DFT results

- Cu4Ag2Al9 (C2): mBEEF theoretical band gap 0.00 eV
- Pt2PdB(1 0 0) (Cmcm), slab thickness = 8.4 Å: HSE12s theoretical band gap 0.00 eV
- TiPdSi(0 0 1) (Pnma), slab thickness = 3.7 Å: r²SCAN+D3(BJ) theoretical band gap 0.00 eV
- SrLa2P (R3m): HSE theoretical band gap 0.00 eV
- CdZnO2 (Pna21): HSEsol theoretical band gap 1.51 eV
- KHSe3(0 0 1) (P-1), slab thickness = 18.9 Å: TASK theoretical band gap 1.49 eV
- LaFe2Si (R3m): r²SCAN+SOC theoretical band gap 0.00 eV
- Ti2Nb2CN3(0 1 0) (C2/m), slab thickness = 7.6 Å: HSE theoretical band gap 0.00 eV
- 1T-HfS2 (P-3m1), sheet, 1 layer: PBE0@PBE theoretical band gap 2.91 eV; vs observed: bulk HfS2 (P-3m1): band gap = 1.7 eV
- WRu2Ga (P4/mmm), (110) surface, 6.3 Å film: HSE theoretical band gap 0.00 eV
- NbPtS2Se2 (Pm), free-standing 2D crystal, 2L: r²SCAN+D3(BJ)+SOC theoretical band gap 0.00 eV
- matlockite-type GdOCl: r²SCAN theoretical band gap 4.30 eV